Ba2YFe3O8 (P4/mmm): calculated and measured properties

Lattice constant a: calculated: r2SCAN 3.911 Å; PBE+U 3.95 Å | measured: 3.917 Å (295 K, neutron powder diffraction)
Néel temperature: calculated: r2SCAN 715 K | measured: 650 K (approximate, typical of the series)
Lattice constant c: calculated: r2SCAN 11.92 Å; PBE+U 11.98 Å | measured: 11.825 Å (295 K, neutron powder diffraction)